First-principles data

WLuO4 (P2/c), under biaxial strain of +2.4% in the (010) plane, other dimensions fixed; MACE-MPA-0 (machine-learned potential); lowest q = 0 optical phonon frequency ν_opt (minus sign if imaginary) -66.82 1/cm
RuNb5 (P4/mmm), +0.8% strain applied along the [100] axis; WC; electronic DOS in a window of about ±0.2 eV centered on the Fermi energy 0.808 states/eV per atom
ZnO (F-43m); mBEEF; atomic volume 12.1 Å^3/atom; vs experiment: ZnO (P63mc): volume 11.90 Å³/atom (293 K, diffraction)
silicon dioxide (Ibam), -3.6% [100] uniaxial strain, lateral dimensions fixed; DFT (r2SCAN); nearest-neighbor distance averaged over all atoms 1.608 Å; distance from oxygen to the closest atom in its first coordination shell 1.605 Å; maximum distance from O to its first-shell neighbors 1.625 Å
hexagonal tungsten disilicide (P6222); PET-OMAD-S (machine-learned potential); atomic volume 13.3 Å^3/atom; vs experiment: WSi2 (I4/mmm): volume 13.48 Å³/atom (diffraction)
Fe5S4 (I4/m); PBEsol+SOC; net magnetization 1.52 Bohr magnetons per atom
Rh3Ti2Y (P4/mmm), using the YHf2Rh3 cell parameters; PET-OMat-S (machine-learned potential); lowest q = 0 optical phonon frequency ν_opt (minus sign if imaginary) 52.97 1/cm
AlRhIrTi (I-4m2); PET-OMat-S (machine-learned potential); G_VRH 95.42 GPa; Young's modulus (Voigt–Reuss–Hill average) 248.5 GPa; c11 308.6 GPa; c12 158.6 GPa; c13 163.9 GPa; c33 292.6 GPa
BiNb2Cs3O9 (P-3m1); MACE-MPA-0 (machine-learned potential); lowest q = 0 optical phonon frequency ν_opt (minus sign if imaginary) -202.0 1/cm
Zn2MgSe3 (P-3m1); DFT (r2SCAN); atomic volume 19.4 Å^3/atom
CsBa2TlI6 (R3); DFT-PBEsol (remark: without LO-TO splitting); top zone-centre optical mode 103 1/cm
CuGa2AsTe2 (I-4m2); HISS; calculated VBM–CBM gap 1.27 eV